Calculated properties

DFT-r2SCAN predicts that lithium sulfide [Fm-3m, no. 225] (on the lattice of Li2Se) has a theoretical electronic band gap of 3.92 eV.
HSE06@PBE predicts that an ultrathin sheet of ordered MoSe1.75S0.25 (+2% biaxial strain in its plane) has a theoretical electronic band gap of 1.85 eV.
DFT-HSE06 gives a sheet of Ti2Se3S (+4.5% biaxial strain in its plane) a theoretical electronic band gap of 1.55 eV.
DFT-r2SCAN predicts that MoVS4 (molybdenum vanadium sulfide) [P-6m2, no. 187] (+1% biaxial strain in the (0001) plane) has a theoretical electronic band gap of 0.00 eV.
TPSS predicts that ordered GeSe0.4Te0.6 [R-3m, no. 166] (at 2 GPa) has a theoretical electronic band gap of 0.22 eV.
DFT-PBEsol gives the Zr-Sc compound Zr3Sc [Pm-3m, no. 221] (+3.38% shear strain between [110] and [001]) a theoretical electronic band gap of 0.00 eV.
vdW-DF2 predicts that MnBi2Te4 (manganese bismuth telluride) [R-3m, no. 166] has a theoretical electronic band gap of 0.54 eV. Experimentally, it has a band gap of 0.17 eV (single crystal, 30 K, infrared interband onset).
GW (G0W0@PBE) gives ordered Ge0.5Si0.5O2 [Cmmm, no. 65] (on the lattice of SnSiO4) a theoretical electronic band gap of 2.63 eV.
rVV10 gives InTlAsBr [Fmmm, no. 69] (+2% biaxial strain in the (100) plane) a theoretical electronic band gap of 0.00 eV.
DFT-PBE predicts that HfTaSi2 [Pmmn] has a theoretical electronic band gap of 0.00 eV.
revPBE predicts that InCuO (indium copper oxide) [Aem2, no. 39] (-1% uniaxial strain along [100]) has a theoretical electronic band gap of 0.00 eV.
DFT-PBE gives 3R-CuScO2 (+1.2% uniaxial strain along [0001]) a theoretical electronic band gap of 2.21 eV. In the lab, unstrained CuScO2 (3-layer polytype, R-3m) shows an optical gap of 3.88 eV (powder, UV-vis absorption spectra).
DFT-PBE gives ordered CdSe0.4Te0.6 [I-4m2, no. 119] (at 3 GPa) a theoretical electronic band gap of 0.59 eV. When CdSe0.4Te0.6 (alloy) at ambient pressure is measured, the band gap is 1.32 eV (minimum of gap versus composition).
GW (G0W0@PBE) gives ZnTe [F-43m] a theoretical electronic band gap of 2.29 eV. As measured, it has a band gap of 2.28 eV (cubic, 300 K, direct).
DFT-r2SCAN predicts that Pb4SnS5 [Immm] (+2.25% shear strain between [100] and [001]) has a theoretical electronic band gap of 0.35 eV. Experiment gives unstrained Pb0.8Sn0.2S (alloy, Pnma) a band gap of 1.22 eV (295 K, diffuse reflectance).
DFT (LDA) gives the Li-Ga compound Li3Ga [Fm-3m, no. 225] (+0.5% uniaxial strain along [111]) a theoretical electronic band gap of 0.00 eV.
PW91 predicts that SnGe3 [P-4m2] has a theoretical electronic band gap of 0.00 eV.
GW (G0W0@PBEsol) predicts that cubic BaZrO3 [Pm-3m] (-1% biaxial strain in the (111) plane) has a theoretical electronic band gap of 4.66 eV. In the lab, unstrained BaZrO3 (cubic perovskite, Pm-3m) shows a band gap of 5.33 eV.
DFT-PBEsol gives TaMnFe4 [P63mc] a theoretical electronic band gap of 0.00 eV.
DFT-HSE06 gives vacancy-ordered double perovskite rubidium hexachlorotitanate a theoretical electronic band gap of 3.48 eV.
LDA (VWN) predicts that 2H delafossite CuAlO2 (at 3 GPa) has a theoretical electronic band gap of 1.84 eV.
DFT-PBEsol predicts that the Cu-Pd-Ag-In compound CuPdAgIn [F-43m, no. 216] has a theoretical electronic band gap of 0.00 eV.
HSE06@PBE predicts that thortveitite-type indium germanate [C2/m, no. 12] (at 7.5 GPa) has a theoretical electronic band gap of 3.88 eV. In the lab, In2Ge2O7 (C2/m) at ambient pressure shows a band gap of 4.43 eV.
GLLB-SC gives InS [R3m] (on the lattice of InSe) a theoretical electronic band gap of 1.17 eV. In experiments on unstrained InS (orthorhombic, Pnnm), the band gap is 1.9 eV.
DFT-PBE gives ordered Sn0.25Si0.25Ge0.5 [P-4m2, no. 115] (-3% uniaxial strain along [100], other dimensions held) a theoretical electronic band gap of 0.00 eV.
DFT-PBE gives Hf2WMoN4 [C2/m] (at 4.5 GPa) a theoretical electronic band gap of 0.00 eV.
rev-vdW-DF2 gives SnGeSb2Te5 [R3m] a theoretical electronic band gap of 0.18 eV.
DFT-PBE gives Ti2TaWCo8 [R3m] a theoretical electronic band gap of 0.00 eV.
HSE06@PBE gives an ultrathin sheet of ordered WS0.5Se1.5 a theoretical electronic band gap of 2.09 eV.
HSE06@PBE gives cubic perovskite sodium tantalate a theoretical electronic band gap of 4.07 eV. Experiment gives NaTaO3 (perovskite) a band gap of 4.0 eV (undoped photocatalyst).
LDA (VWN) predicts that the Ru-Ni compound RuNi3 [Pmmn, no. 59] (+3.38% shear strain between [001] and [100]) has a theoretical electronic band gap of 0.00 eV.
DFT-r2SCAN gives cubic Laves phase yttrium dialuminide (at 1 GPa) a theoretical electronic band gap of 0.00 eV. In the lab, YAl2 (Fd-3m) at ambient pressure shows a band gap of 0 eV (a metal, no gap).